DFT results

| Formula | Space group | System | Theory | Result | measured |
|---|---|---|---|---|---|
| Cr$_3$B$_4$ | Immm | +4.5% (100) biaxial strain, out-of-plane dimension fixed | PBEsol | nearest-neighbor distance averaged over all atoms 1.976 angstrom; minimum first-shell distance around B 1.792 angstrom; longest B bond length in the first coordination shell 1.814 angstrom | - |
| PbCo$_2$ZrO$_6$ | P4/mmm | - | PBEsol | E$_f$ -1.58 eV/atom | - |
| MoFeCo$_2$P$_2$ | P-62m | under uniaxial strain of +2% in the [0001] direction | PBE | a-axis length 5.738 angstrom; c 7.364 angstrom; density ρ 7.869 g/cm³; nearest-neighbor distance averaged over all atoms 2.237 angstrom; minimum first-shell distance around P 2.168 angstrom; longest P bond length in the first coordination shell 2.605 angstrom | - |
| SrMn$_2$As$_2$ | P-3m1 | +1.6% equibiaxial strain in (0001) | BLYP | calculated band-gap energy 0.15 eV | - |
| B1 ScN | - | - | r2SCAN | volume 11.4 Å3/atom | volume 10.94 Å³/atom (diffraction) |
| HfO$_2$ | C2/m | - | PBEsol | E$_f$ -3.55 eV/atom | HfO2 (phase not stated): formation enthalpy -271.1 kcal/mol (298 K) |
| ordered Na$_{0.5}$Li$_{0.5}$Ta$_{0.5}$Nb$_{0.5}$O$_3$ | R3 | - | SevenNet-l3i5+D3(BJ) (machine-learned potential) | E$_f$ -2.57 eV/atom | - |
| Mg$_2$ZnO$_3$ | P-3m1 | +1% (11-20) biaxial strain, out-of-plane dimension fixed | WC | hole effective mass m$_h$* harmonically averaged over directions 1.076 m0 | - |